Calculated properties

1. CuZr (Cm, #8), under biaxial strain of -2.4% in the (100) plane: DFT-PBEsol N(E) within ~0.2 eV of EF 0.962 states/eV per atom, E_strained − E_unstrained 6.400 meV/atom, avg. in-plane stress (+ = tension) -2.694 GPa
2. YTiGe (P4/nmm), +1.2% biaxial strain in the (001) plane: DFT-PBEsol strain perpendicular to the (001) plane -0.771 %
3. ClNPbZn (P3m1, #156), under biaxial strain of +1.5% in the (0001) plane: rev-vdW-DF2 average volume per atom 23.3 Å³ per atom
4. gamma-germanium nitride (Fd-3m, #227), -1% uniaxial strain parallel to [110]: DFT-PBE density ρ 6.356 g/cc, mean nearest-neighbor separation 1.942 angstrom, distance from germanium to the closest atom in its first coordination shell 1.913 angstrom, distance from Ge to its farthest first-shell neighbor 2.018 angstrom, mean strain normal to the load axis 0.198 % [experimental value: unstrained Ge3N4 (γ, spinel, Fd-3m): density 6.57 g/cm³]
5. CdInS2Br (C2/m): DFT-PBE enthalpy of formation -0.66 eV atom⁻¹
6. HfNb3O8 (R-3m): MACE-MPA-0 (machine-learned potential) average volume per atom 10.8 Å³ per atom
7. Ag2CuSn (Pmn21, #31): DFT-PBEsol average volume per atom 16.8 Å³ per atom
8. wurtzite indium arsenide (P63mc, #186): PBE+D3 average volume per atom 28.7 Å³ per atom [experimental value: InAs (F-43m): volume 27.79 Å³/atom (diffraction)]